{"formula": "BaCo2O3", "sg": "Cmmm", "xc": "PBE+U", "lattice constant a [Å]": 4.287, "lattice parameter b [Å]": 11.24, "c lattice constant [Å]": 3.962}
{"formula": "triclinic Cd3MgTe4", "sg": "P1", "case": "ordered Cm structure with 42% unlike-atom pairs", "xc": "PBEsol", "volume per atom [A^3/atom]": 34.0}
{"formula": "tetragonal AlYO3", "sg": "I4/mcm", "xc": "PBE", "remark": "doubtful", "hole conductivity effective mass (directional harmonic mean) [m0]": 2.132}
{"formula": "HfSiO4", "sg": "P4/mmm", "xc": "HSE06", "calculated minimum vertical band gap [eV]": 1.413}
{"formula": "trigonal AlInN2", "sg": "P3m1", "xc": "LDA", "CBM effective mass [m0]": 0.12}
{"formula": "orthorhombic MoWO6", "sg": "Pmn21", "case": "+2% equibiaxial strain in (010)", "xc": "r2SCAN+rVV10", "lattice constant a [Å]": 3.795, "lattice parameter b [Å]": 13.41, "c lattice constant [Å]": 3.909, "calculated density [g/cm³]": 6.275, "average nearest-neighbor distance [Å]": 1.780, "minimum first-shell distance around O [Å]": 1.674}
{"formula": "orthorhombic Pt2FeMn", "sg": "Pmmm", "xc": "MACE-MPA-0 (machine-learned potential)", "remark": "not the ground state; without LO-TO splitting", "highest Γ-point phonon frequency [cm-1]": 229}
{"formula": "monoclinic Hf2VS2Se4", "sg": "C2/m", "xc": "PBE+D3(BJ)", "remark": "doubtful", "calculated density [g/cm³]": 6.809, "average nearest-neighbor distance [Å]": 2.500, "lattice constant a [Å]": 18.36, "lattice parameter b [Å]": 3.513, "c lattice constant [Å]": 5.958, "β angle of the conventional unit cell [degrees]": 90.28}
{"formula": "hexagonal GaSr6N5", "sg": "P63/mcm", "case": "+3% equibiaxial strain in (0001)", "xc": "PBEsol", "lattice constant a [Å]": 6.829, "c lattice constant [Å]": 12.75, "calculated density [g/cm³]": 4.293, "average nearest-neighbor distance [Å]": 2.370, "minimum first-shell distance around Sr [Å]": 2.598, "maximum first-shell bond length around strontium [Å]": 2.653, "measured": "unstrained GaSr6N5 (P63/mcm): a = 6.667, c = 13 Å (173 K, diffraction)"}
{"formula": "rhombohedral Zn4CdS3Se2", "sg": "R3m", "xc": "PBEsol", "heat of formation [eV/atom]": -0.71}
{"formula": "orthorhombic ZrHfO4", "sg": "Pmmn", "xc": "TPSS", "calculated minimum vertical band gap [eV]": 4.413}
{"formula": "pyrochlore Zr2Lu2O7", "xc": "RPBE", "calculated minimum vertical band gap [eV]": 2.451}
{"formula": "AlB5P6", "sg": "Cm", "xc": "GFN1-xTB (tight binding)", "remark": "without LO-TO splitting", "highest Γ-point phonon frequency [cm-1]": 735}
{"formula": "trigonal Be3Cd3SSe5", "sg": "P3m1", "xc": "MACE-MPA-0+D3(BJ) (machine-learned potential)", "minimum optical phonon frequency ω_min at the Γ point (imaginary modes negative) [cm-1]": 15.44}
{"formula": "orthorhombic Cd2SeS", "sg": "Ima2", "xc": "PBE", "calculated band gap E_g [eV]": 0.67}
{"formula": "monoclinic GeSiO4", "sg": "P2", "case": "ε_[001] = -1%, uniaxial", "xc": "PBEsol", "minimum optical phonon frequency ω_min at the Γ point (imaginary modes negative) [cm-1]": 62.35, "direction-averaged optical dielectric constant": 2.826, "directionally averaged long-wavelength refractive index": 1.681}